rock-salt titanium nitride by GGA-PBEsol → formation enthalpy -1.9 eV atom⁻¹ [expt.: formation enthalpy = -338.1 kJ/mol (298 K)]
As2Se3 (space group P21/c) by LAK (remark: doubtful: it includes the strain energy of another functional's geometry) → formation enthalpy 0.0 eV atom⁻¹ [expt.: formation enthalpy = -102.5 kJ/mol (monoclinic, 298.15 K)]
Ta4PBr (space group P4mm) by MACE-MPA-0 (machine-learned potential) → formation enthalpy -0.3 eV atom⁻¹
LaDyFe2O6 (space group Pmc21) by PBE+U → formation enthalpy -2.9 eV atom⁻¹
TlPbI3 (space group Pm-3m) by DFT-LDA → formation enthalpy -0.7 eV atom⁻¹
HfSiC2 (space group P3m1) by PET-MAD-S 1.6 (machine-learned potential) → formation enthalpy -0.2 eV atom⁻¹
In2NP (space group R3m) by SCAN (remark: doubtful: it includes the strain energy of another functional's geometry) → formation enthalpy 0.0 eV atom⁻¹
Hf6ReGa2 (space group P-62m) by DFT-LDA (remark: doubtful: it includes the strain energy of another functional's geometry) → formation enthalpy -0.3 eV atom⁻¹
CoVTe4 (space group P-6m2) by DFT-LDA (remark: doubtful: it includes the strain energy of another functional's geometry) → formation enthalpy -0.2 eV atom⁻¹
Y2Ge2Te5 (space group P3m1), P3m1 ordering, 36% unlike pairs by PET-MAD-S 1.6 (machine-learned potential) (remark: doubtful: it includes the strain energy of another functional's geometry) → formation enthalpy -0.9 eV atom⁻¹
Hf4NbN5 (space group Immm) by PET-OMat-S (machine-learned potential) → formation enthalpy -1.6 eV atom⁻¹
NbMoTe4, sheet by GGA-PBE → formation enthalpy -0.3 eV atom⁻¹
DyFe6Ga6 (space group Immm) by GGA-PBE → formation enthalpy -0.3 eV atom⁻¹
CsTlSnF6 (space group P3m1) by MS2 (remark: doubtful: it includes the strain energy of another functional's geometry) → formation enthalpy -2.4 eV atom⁻¹
Ga3Al2As5 (space group R3m) by PBE+D4 (remark: doubtful: it includes the strain energy of another functional's geometry) → formation enthalpy -0.4 eV atom⁻¹
Ga2PAs (space group Pm), Pm ordering, 56% unlike pairs by DFT-LDA → formation enthalpy -0.4 eV atom⁻¹
CdSnO2 (space group P4/nmm) by SCAN (remark: doubtful: it includes the strain energy of another functional's geometry) → formation enthalpy -1.1 eV atom⁻¹
NaAg2SbTe4 (space group I-42m) by GGA-PBEsol → formation enthalpy -0.1 eV atom⁻¹
Ag2CuSn (space group P3m1) by r²SCAN → formation enthalpy 0.2 eV atom⁻¹
Pd3PtGe2V2 (space group Pm) by GGA-PBEsol → formation enthalpy -0.3 eV atom⁻¹
half-Heusler MnPtSn by GGA-PBEsol → formation enthalpy -0.3 eV atom⁻¹
ZrWS8 (space group P422) by GGA-PBE → formation enthalpy -0.5 eV atom⁻¹
GeSiO4 (space group C2221) by r²SCAN → formation enthalpy -2.4 eV atom⁻¹
ScBN2 (space group R3) by PET-OMAD-S (machine-learned potential) → formation enthalpy -1.2 eV atom⁻¹